Simulation summary

cubic perovskite PbSnO₃; GW (G0W0@PBE); theoretical band gap Eg: 2.60 eV; vs experiment: PbSnO3 (Fd-3m): band gap 2.8 eV (powder, UV-vis diffuse reflectance)
Sr3GeTe (P3m1); HSE06@PBE; theoretical band gap Eg: 1.03 eV
Sr₃VMnO₈ (R3m, #160); HSE06; theoretical band gap Eg: 3.44 eV
Pb₂TiSnO₆ (P4/mmm, #123), on the lattice of Ba2TiSnO6; LDA; theoretical band gap Eg: 1.81 eV